Computed values

VCo3 in P63/mmc / DFT-LDA / density of states within about 0.4 eV of the Fermi level 1.070 states/eV per atom
GaB₄As₃PSb in #1, biaxially strained by -2% in the (100) plane / HSE06 hybrid DFT / calculated band gap 1.37 eV
Mn₂CoZn in #216 / MACE-MPA-0 (machine-learned potential) (remark: not the ground state) / energy of formation 0.03 eV/atom
In₂SbAs in #187 / HSE06 hybrid DFT (remark: doubtful: it includes the strain energy of another functional's geometry) / energy of formation -0.02 eV/atom
BaPdSb₂ in #63 / r2SCAN meta-GGA / energy of formation -0.91 eV/atom
HfNbCS in #164 / r2SCAN-L / density of states within about 0.4 eV of the Fermi level 0.331 states/eV per atom
LiSbS in #11 / vdW-DF2 / bulk modulus 25 GPa
CsLi₃Ta₄Se₁₂ in #204 / MACE-MPA-0 (machine-learned potential) (remark: without LO-TO splitting) / top optical phonon 230 cm-1
Cu₂CdSiS₂Se₂ in #5, strained +0.75% in shear between [100] and [010] / PBE0 / calculated smallest direct gap 2.558 eV
In₄AsSb₃ in #38 / DFT (PBEsol) / volume 33.0 Å³/atom
VCrMnGe in #216, uniaxially strained by -1.2% along [110] / PBEsol+DMFT / largest lasting moment of a d shell in the paramagnet 0.700 μB / largest instantaneous moment of a d shell 2.072 μB / mass enhancement of the quasiparticles 1.698
AuNiCo₆In₄ in #156 / MACE-MPA-0 (machine-learned potential) / lowest optical phonon at the zone centre (negative if imaginary) 35.31 cm⁻¹
LuPt₂Al in #225 / HSE06 hybrid DFT (remark: doubtful: the cell is unstable against strain in DFT) / elastic constant C11 166.6 GPa / elastic constant C12 142.8 GPa / elastic constant C44 -44.30 GPa
ZrPd5In in P4/mmm / rSCAN / density of states within about 0.2 eV of the Fermi level 0.198 states/eV per atom
Cs2ScI5 in P4/mmm / MS-PBEl / calculated smallest direct gap 2.495 eV
TiVS₄ in #164 / HISS / largest spin moment on one atom 1.070 μB
SnPb₅S₃TeSe₂ in #8 / LAK (remark: doubtful: it includes the strain energy of another functional's geometry) / energy of formation -0.61 eV/atom
Cs₅AgAs₂ in #166 / DFT (PBEsol) / elastic constant C13 5.53 GPa / elastic constant C33 37.30 GPa / elastic constant C44 3.55 GPa / Poisson's ratio (Hill average) 0.329 / longitudinal speed of sound in a polycrystal 2.228 km/s / transverse speed of sound in a polycrystal 1.125 km/s
Ba₄Ta₂O₉ in #176 / DFT (PBEsol) / calculated band gap 4.11 eV
C₁₄H₁₂N₂S₄ in #2, at 2 GPa / r2SCAN+D4 / hole mass (harmonic mean over directions) 2.797 m_e
MgLa4Ag2Zn in R-3m, +1% uniaxial strain along [0001] / HSE06 hybrid DFT / volume 29.0 Å³/atom
C₁₀Br₈ in #14 / r2SCAN+D3(BJ) (remark: doubtful: it relaxed to a cell whose proportions differ from the given one's by over 8%) / volume 21.1 Å³/atom; vs experiment: C10Br8 (Pbcn): volume 20.44 Å³/atom (100 K, diffraction)
MgHf₃C in #221 / r2SCAN meta-GGA (remark: doubtful: two programs disagree under PBEsol) / volume 18.4 Å³/atom
Ba₃CaSn₂O₉ in #164, biaxially strained by -2% in the (101̄0) plane / vdW-DF-C09 / calculated band gap 0.00 eV